DFT results

MS2 gives hydrogen bromide (HBr) in P63/mmc, no. 194 a computed bandgap energy of 1.33 eV.
HSE06 gives InKI3 in R-3, no. 148 a computed bandgap energy of 1.21 eV.
PBEsol+DMFT gives RhBaO6I in P312, no. 149 a computed bandgap energy of 2.69 eV.
HSE06@PBE predicts that an atomically thin sheet of stannous sulfide (SnS) has a computed bandgap energy of 1.85 eV.
PBEsol predicts that Ta2Co7 in C2/m (remark: doubtful: it relaxed to a cell whose proportions differ from the given one's by over 8%) has a computed bandgap energy of 0.00 eV.
r2SCAN gives PbCu2S2Te in Imm2, no. 44 (under 0.5 GPa) (remark: doubtful: it relaxed to a cell whose proportions differ from the given one's by over 8%) a computed bandgap energy of 0.00 eV.
r²SCAN0 predicts that ordered In0.8Ga0.2N in I-4, no. 82 has a computed bandgap energy of 1.77 eV. Experiment gives In0.8Ga0.2N (alloy, P63mc) a band gap of 0.98 eV (film, 10 K, photoluminescence).
HSE06 predicts that GaRu2Mn in R-3m, no. 166 (-0.75% isotropic strain within the (10-10) plane) has a computed bandgap energy of 0.00 eV.
PBEsol gives SnAl2GaRhSc3Ge in Imm2, no. 44 a computed bandgap energy of 0.00 eV.
HSE06 predicts that BiIn4As2 in P1, no. 1 has a computed bandgap energy of 0.00 eV.
PBEsol gives CoMoGe in Pnma, no. 62 (under 6 GPa) a computed bandgap energy of 0.00 eV.
HSE06 gives SnZnTi in P63/mmc, no. 194 a computed bandgap energy of 0.00 eV.
r²SCAN+rVV10 predicts that C12H14Cl2N2O8 in P-1, no. 2 has a computed bandgap energy of 3.60 eV.
HSE06 gives SiSb4Se7 in P-3m1, no. 164 (constrained to the SiSb4Te7 lattice) a computed bandgap energy of 0.25 eV.
PBEsol+DMFT gives BaRhO6Cl in P312 a computed bandgap energy of 2.09 eV.
PBE0 gives NbTaLa2O8 in C2, no. 5 (-1.6% isotropic strain within the (100) plane) a computed bandgap energy of 6.13 eV.
DD-RSH-CAM gives ordered Ga0.25Al0.75P in Pmm2, no. 25 (+1.5% isotropic strain within the (100) plane) a computed bandgap energy of 2.23 eV.
WC predicts that TiHf2SiO8 in Cmm2, no. 35 (-3% isotropic strain within the (001) plane) has a computed bandgap energy of 2.23 eV.
HSE06 predicts that AlTlPAs in Pmm2, no. 25 has a computed bandgap energy of 0.69 eV.
LDA gives Ge2Te3 in P-31m (+0.5% uniaxial strain along [0001]) a computed bandgap energy of 0.00 eV.
HSE06 predicts that InKSe2 in R-3m, no. 166 (constrained to the AgInSe2 lattice) has a computed bandgap energy of 2.67 eV. In the lab, InKSe2 (C2/c) shows an optical gap of 2.71 eV (at an unstated temperature, from a Tauc plot of absorption, on a film).
PBEsol gives CoFeTaTi in F-43m, no. 216 (-1% isotropic strain within the (001) plane) a computed bandgap energy of 0.00 eV.
mBJ predicts that C5H5NO3 in Pnma, no. 62 (under 4 GPa) has a computed bandgap energy of 4.26 eV.
rVV10 predicts that MoPt3S8 in C2/m (remark: not the ground state) has a computed bandgap energy of 0.00 eV.